Calculated properties

Formula	Space group	observed	Functional	Result
trirutile Ta2ZnO6	-	-	DFT-r2SCAN	high-frequency relative permittivity 5.10; ε_ion 34.2; refr. index 2.26; birefringence δ 0.079; sub-gap reflectivity R 0.149; α_el 14.2 Å³ per formula unit
AgBiS2	R-3m	AgBiS2 (P-3m1): volume 22.79 Å³/atom (diffraction)	DFT-r2SCAN	V/N 22.2 Å^3/atom